Calculated properties

Q: What does vdW-DF-cx give for the Sc-Zr-Cu-Al compound ScZr₂Cu₃Al₃ (space group #38)?
A: The electronic DOS in a window of about ±0.2 eV centered on the Fermi energy is 0.569 states/eV per atom.

Q: What does DFT (LDA) give for Ti3TaRu3Co (space group P4mm) (remark: doubtful; without LO-TO splitting)?
A: The maximum zone-center phonon frequency (no LO-TO splitting) is 359 cm^-1.

Task: estimate the DFT-PBEsol result for the Ru-Co compound Ru₈Co (space group #139).
Answer: magnetization M 0.32 μB/atom

Task: estimate the DFT-r2SCAN result for famatinite-type GaIn₃As₄.
Answer: c33 89.18 GPa, c44 42.87 GPa, Poisson's ratio from the Hill-averaged bulk and shear moduli 0.274, hardness (Vickers, empirical estimate) 4.919 GPa, longitudinal wave velocity of the polycrystalline aggregate 4.360 km s⁻¹ and transverse elastic wave velocity in the polycrystal 2.434 km s⁻¹

Task: estimate the HLE17 result for the Fe-Ir-Ga compound FeIr₃Ga₂ (space group #123) (+2% biaxial strain in the (110) plane).
Answer: electronic DOS in a window of about ±0.2 eV centered on the Fermi energy 0.360 states/eV per atom, spin polarisation of the electronic states near the Fermi level -45.59 % and largest atomic spin magnetic moment 3.255 μ_B

Q: What does DFT-HSE06 give for the zinc tin telluride Zn₂SnTe₃ (space group #164)?
A: The cell volume per atom is 26.1 Å3/atom.

Q: What does AM05 give for BaPt4O8 (space group R-3m) (remark: doubtful: it includes the strain energy of another functional's geometry)?
A: The enthalpy of formation is -0.71 eV atom⁻¹.

Q: What does DFT-r2SCAN give for Sn2SiGeO8 (space group I-4m2)?
A: The incompressibility is 214 GPa.

Task: estimate the r2SCAN+rVV10 result for Nb (+1.6% biaxial strain in the (110) plane, other dimensions held).
Answer: calculated bandgap energy 0.00 eV
As measured, unstrained Nb (Im-3m) has a band gap of 0 eV (a metal, no gap).

Task: estimate the HSE12s result for Sn₄SSe₃ (space group #12) (-2.4% uniaxial strain along [001]).
Answer: calculated bandgap energy 0.00 eV
Experimentally, unstrained Sn4SSe3 (alloy, Pnma) has a band gap of 0.99 eV (77 K).

Q: What does DFT-PBEsol give for the Mn-Fe-Co compound MnFe₆Co (space group #123) (+0.75% uniaxial strain along [001])?
A: The length of lattice vector a is 3.929 Å, the unit-cell parameter c is 5.626 Å, the density is 8.584 g cm⁻³, the average distance from each atom to its closest neighbor is 2.414 Å, the minimum first-shell coordination distance d_min of Co is 2.421 Å and the longest Co–X distance (X = first-shell neighbor) is 2.421 Å.

Task: estimate the DFT-r2SCAN result for Sn₃Ge₂Si₇ (space group #156) (-1% biaxial strain in the (11-20) plane).
Answer: cell volume per atom 23.6 Å3/atom

Task: estimate the DFT-r2SCAN result for the cesium erbium vanadium oxide Cs₃ErV₂O₈ (space group #164).
Answer: enthalpy of formation -2.79 eV atom⁻¹

Q: What does DFT-PBEsol give for TiGa12 (space group Im-3)?
A: The cell volume per atom is 17.0 Å3/atom.

Q: What does DFT-PBEsol give for 4H-ZnS (space group #186) (+0.5% biaxial strain in the (11-20) plane)?
A: The median of the optical transition energies is 6.133 eV, the strain energy per atom is 0.350 meV per atom and the mean in-plane normal stress in the tension-positive convention is 0.694 GPa.

Task: estimate the DFT-PBEsol result for YRu2Cd3 (space group P6/mmm).
Answer: electronic DOS in a window of about ±0.2 eV centered on the Fermi energy 1.024 states/eV per atom, G_Hill 39.01 GPa, polycrystalline Young's modulus (Hill) 105.6 GPa, c11 153.8 GPa, c12 106.4 GPa and c13 84.44 GPa